First-principles data

ordered Hf0.75Ti0.25S2 (P-3m1, No. 164) by PBE+D3(BJ) -> V/N 20.7 Å^3/atom
R8 Si (R-3) by GFN1-xTB (tight binding) -> V/N 19.9 Å^3/atom [experimental value: Si (Fd-3m): volume 20.02 Å³/atom (diffraction)]
L10 AuCu by GGA-PBEsol -> V/N 14.4 Å^3/atom [experimental value: volume 14.39 Å³/atom (diffraction)]
hafnium tungsten nitride HfWN2 (P-6m2, No. 187) by GGA-PBEsol -> V/N 10.8 Å^3/atom
BaTeO3 (P21/m, No. 11) by r²SCAN -> V/N 18.7 Å^3/atom [experimental value: volume 18.76 Å³/atom (diffraction)]
ordered PdGe0.5Si0.5 (P21, No. 4) by PET-MAD-S 1.6 (machine-learned potential) -> V/N 15.3 Å^3/atom
MgZn2O3 (R3) by GGA-PBEsol -> V/N 11.8 Å^3/atom
nickel platinum telluride NiPtTe4 (C2/m, No. 12) by PBE+D3(BJ) -> V/N 23.0 Å^3/atom